{"formula": "CsH", "sg": "No. 221", "xc": "GW (G0W0 from PBE)", "calculated lowest direct bandgap [eV]": 4.453, "observed": "CsH (Fm-3m): band gap 4.4 eV (at zero pressure)"}
{"formula": "SiO2", "sg": "No. 230", "case": "biaxial ε_∥ = -0.75%, (111) plane", "xc": "DFT (PBEsol)", "calculated lowest direct bandgap [eV]": 5.703, "observed": "unstrained SiO2 (P42/mnm): optical gap 8.75 eV (single crystal, 290 K, optical absorption threshold)"}
{"formula": "AgYF4", "sg": "No. 123", "xc": "TASK", "calculated lowest direct bandgap [eV]": 4.632}
{"formula": "Sn2ZnCdTe4", "sg": "No. 156", "xc": "sX-LDA", "calculated lowest direct bandgap [eV]": 0.507}
{"formula": "Hf3GeO8", "sg": "No. 65", "xc": "HSE06 hybrid DFT", "calculated lowest direct bandgap [eV]": 2.831}
{"formula": "C20H14N4", "sg": "No. 2", "case": "under 3 GPa", "xc": "HSE06+D3(BJ)", "calculated lowest direct bandgap [eV]": 2.639, "directional harmonic mean hole mass ⟨1/m_h*⟩⁻¹ [m_e]": 1.463}
{"formula": "Lu2OS2", "sg": "No. 14", "case": "under 10 GPa", "xc": "HSE06 hybrid DFT", "calculated lowest direct bandgap [eV]": 3.634}
{"formula": "CHBr3", "sg": "No. 173", "case": "under 8 GPa", "xc": "HSE06+D3", "calculated lowest direct bandgap [eV]": 4.573}
{"formula": "Ga2TeS", "sg": "No. 160", "case": "under uniaxial strain of -1% in the [1-100] direction", "xc": "sX-LDA", "calculated lowest direct bandgap [eV]": 1.044}
{"formula": "LuAlO3", "sg": "No. 160", "xc": "r2SCAN meta-GGA", "calculated lowest direct bandgap [eV]": 5.113}
{"formula": "Ba5Sb2OSe", "sg": "No. 123", "xc": "RS-DDH", "calculated lowest direct bandgap [eV]": 1.095}
{"formula": "K2NiF4-type Ca2GeO4", "sg": "I4/mmm", "case": "+1.5% biaxial strain in the (001) plane", "xc": "r2SCAN meta-GGA", "calculated lowest direct bandgap [eV]": 4.283}
{"formula": "In5AlAs4Sb2", "sg": "No. 25", "case": "[010]–[100] shear strain: +1.8%", "xc": "TM", "remark": "doubtful: the gap is so narrow that the bands may be crossed or inverted", "calculated lowest direct bandgap [eV]": 0.066}
{"formula": "Y2TaNbO8", "sg": "No. 3", "case": "at the lattice parameters of In2TaNbO8", "xc": "DFT-LDA", "calculated lowest direct bandgap [eV]": 3.764}
{"formula": "Na2La2SbCl5", "sg": "No. 139", "xc": "HSE06+D3(BJ)", "calculated lowest direct bandgap [eV]": 0.474}
{"formula": "CsBrCl2", "sg": "No. 194", "case": "biaxial ε_∥ = +1%, (0001) plane", "xc": "HSE06 hybrid DFT", "calculated lowest direct bandgap [eV]": 4.008}
{"formula": "Ba2LaTaO6", "sg": "No. 148", "case": "under uniaxial strain of +0.75% in the [1-100] direction", "xc": "evGW0@r²SCAN", "calculated lowest direct bandgap [eV]": 5.513}
{"formula": "AsSbSeTe2", "sg": "No. 160", "xc": "r²SCAN+D3(BJ)", "remark": "doubtful: the gap is so narrow that the bands may be crossed or inverted", "calculated lowest direct bandgap [eV]": 0.164}
{"formula": "HfSi2O6", "sg": "No. 21", "xc": "AM05", "calculated lowest direct bandgap [eV]": 5.469}
{"formula": "C18H8N4O2", "sg": "No. 12", "case": "under uniaxial strain of +2% in the [100] direction", "xc": "DD-PBE0", "calculated lowest direct bandgap [eV]": 3.757}
{"formula": "HfZr2TiO8", "sg": "No. 21", "case": "biaxial ε_∥ = +3%, (010) plane", "xc": "evGW@r²SCAN", "calculated lowest direct bandgap [eV]": 5.480}
{"formula": "TiSnPtS6", "sg": "R3", "case": "-1% biaxial strain in the (0001) plane", "xc": "TASK", "calculated lowest direct bandgap [eV]": 1.392}
{"formula": "SnPt2S3Se3", "sg": "No. 8", "xc": "DFT-LDA", "remark": "doubtful: the gap is so narrow that the bands may be crossed or inverted", "calculated lowest direct bandgap [eV]": 0.697}
{"formula": "TlAsH4", "sg": "No. 5", "xc": "HSE06 hybrid DFT", "calculated lowest direct bandgap [eV]": 2.370}